SnSi2Ge3 (space group P3m1), -1% [0001] uniaxial strain; DFT (LDA) (remark: without LO-TO splitting); maximum zone-center phonon frequency (no LO-TO splitting): 397 cm-1
BiAsO4 (space group Cmmm); SevenNet-l3i5 (machine-learned potential) (remark: without LO-TO splitting); maximum zone-center phonon frequency (no LO-TO splitting): 649 cm-1
ordered Al0.75In0.25 (space group I4/mmm); PET-OMat-S (machine-learned potential) (remark: without LO-TO splitting); maximum zone-center phonon frequency (no LO-TO splitting): 235 cm-1
SnGeSi4 (space group Imm2), -2.25% (001) biaxial strain; GFN1-xTB (tight binding) (remark: without LO-TO splitting); maximum zone-center phonon frequency (no LO-TO splitting): 476 cm-1
Ti3Al (space group Fm-3m); MACE-MPA-0 (machine-learned potential) (remark: without LO-TO splitting); maximum zone-center phonon frequency (no LO-TO splitting): 325 cm-1
ordered Sn0.25Ge0.75S0.5Se0.5 (space group Pm); optB88-vdW (remark: without LO-TO splitting); maximum zone-center phonon frequency (no LO-TO splitting): 284 cm-1
GeTe, sheet, +0.5% biaxial strain in its plane; SevenNet-0 (machine-learned potential) (remark: without LO-TO splitting); maximum zone-center phonon frequency (no LO-TO splitting): 145 cm-1
SrCeH6 (space group R-3m); MACE-MPA-0 (machine-learned potential) (remark: without LO-TO splitting); maximum zone-center phonon frequency (no LO-TO splitting): 1171 cm-1
MoZr2C2N (space group P3m1); PET-OMAD-S (machine-learned potential) (remark: without LO-TO splitting); maximum zone-center phonon frequency (no LO-TO splitting): 626 cm-1
TaNbN (space group Cm); MACE-MPA-0 (machine-learned potential) (remark: without LO-TO splitting); maximum zone-center phonon frequency (no LO-TO splitting): 585 cm-1
alpha-Co; AM05 (remark: without LO-TO splitting); maximum zone-center phonon frequency (no LO-TO splitting): 276 cm-1
SrSnMoO6 (space group P312); DFT-PBEsol (remark: without LO-TO splitting); maximum zone-center phonon frequency (no LO-TO splitting): 732 cm-1
wurtzite BeSe, under biaxial strain of +3% in the (0001) plane, other dimensions fixed; DFT-PBEsol (remark: without LO-TO splitting); maximum zone-center phonon frequency (no LO-TO splitting): 536 cm-1 [measured: BeSe (F-43m): highest zone-centre phonon = 501 cm⁻¹ (film, Raman scattering)]
2H-AgCoO2, +0.75% (0001) biaxial strain; DFT-r2SCAN (remark: without LO-TO splitting); maximum zone-center phonon frequency (no LO-TO splitting): 673 cm-1
hexagonal WC (space group P-6m2); PET-MAD-S 1.6 (machine-learned potential) (remark: without LO-TO splitting); maximum zone-center phonon frequency (no LO-TO splitting): 593 cm-1
ordered Si0.5Ge0.5 (space group Pmm2), -1.5% (001) biaxial strain; Tersoff (force field) (remark: without LO-TO splitting); maximum zone-center phonon frequency (no LO-TO splitting): 518 cm-1 [measured: Si0.5Ge0.5 (diamond-type random alloy, Fd-3m): highest zone-centre phonon = 490 cm⁻¹ (film, 300 K, Raman scattering)]
ordered NaIn0.5Al0.5Cl3 (space group P4/mmm); PET-MAD-S 1.6 (machine-learned potential) (remark: without LO-TO splitting); maximum zone-center phonon frequency (no LO-TO splitting): 358 cm-1
beta-quartz SiO2, +1.6% (0001) biaxial strain; Vashishta (force field) (remark: without LO-TO splitting); maximum zone-center phonon frequency (no LO-TO splitting): 568 cm-1 [measured: unstrained SiO2 (rutile (stishovite), P42/mnm): highest zone-centre phonon = 967 cm⁻¹ (Raman scattering)]
In2AlSb3 (space group I-4m2); rev-vdW-DF2 (remark: without LO-TO splitting); maximum zone-center phonon frequency (no LO-TO splitting): 295 cm-1
GeSnS2 (space group P4mm); rev-vdW-DF2 (remark: without LO-TO splitting); maximum zone-center phonon frequency (no LO-TO splitting): 204 cm-1
beta-Si3N4 (space group P63/m), +0.75% [0001] uniaxial strain; PET-OMAD-S+D3(BJ) (machine-learned potential) (remark: without LO-TO splitting); maximum zone-center phonon frequency (no LO-TO splitting): 1035 cm-1 [measured: unstrained Si3N4 (P63/m): highest zone-centre phonon = 1047 cm⁻¹ (Raman)]
lonsdaleite (C) (space group P63/mmc); DFT-PBE (remark: without LO-TO splitting); maximum zone-center phonon frequency (no LO-TO splitting): 1307 cm-1 [measured: C (diamond, Fd-3m): highest zone-centre phonon = 1331 cm⁻¹ (Raman)]
ordered In0.5Ga0.5Te (space group I4/mcm), +1.2% (001) biaxial strain; DFT-PBE (remark: without LO-TO splitting); maximum zone-center phonon frequency (no LO-TO splitting): 228 cm-1
AlBN2 (space group P3m1), at p = 16 GPa; AM05 (remark: without LO-TO splitting); maximum zone-center phonon frequency (no LO-TO splitting): 1074 cm-1
CaMgZn4As4 (space group P2/m), +2.25% shear, axes [100] and [010]; DFT-PBEsol (remark: without LO-TO splitting); maximum zone-center phonon frequency (no LO-TO splitting): 233 cm-1
H2NbBiO6 (space group R-3); SevenNet-l3i5 (machine-learned potential) (remark: without LO-TO splitting); maximum zone-center phonon frequency (no LO-TO splitting): 1275 cm-1
ordered Ge0.25Si0.75 (space group P2/m), +2.4% (001) biaxial strain; PET-MAD-S 1.6 (machine-learned potential) (remark: without LO-TO splitting); maximum zone-center phonon frequency (no LO-TO splitting): 482 cm-1 [measured: Ge0.25Si0.75 (diamond-type random alloy, Fd-3m): highest zone-centre phonon = 502 cm⁻¹ (film, 300 K, Raman scattering)]
In3AlO6 (space group R3), -3.6% biaxial strain in the (0001) plane; DFT-r2SCAN (remark: without LO-TO splitting); maximum zone-center phonon frequency (no LO-TO splitting): 696 cm-1
ordered In0.5Ga0.5N (space group P3m1); vdW-DF (remark: without LO-TO splitting); maximum zone-center phonon frequency (no LO-TO splitting): 587 cm-1
ordered Si0.125Ge0.875 (space group P-43m), -1% (110) biaxial strain; Tersoff (force field) (remark: without LO-TO splitting); maximum zone-center phonon frequency (no LO-TO splitting): 423 cm-1
LiMg2Pt (space group Fm-3m), +1% (001) biaxial strain; DFT-PBE (remark: without LO-TO splitting); maximum zone-center phonon frequency (no LO-TO splitting): 373 cm-1
HfWSi (space group P3m1); vdW-DF2 (remark: without LO-TO splitting); maximum zone-center phonon frequency (no LO-TO splitting): 387 cm-1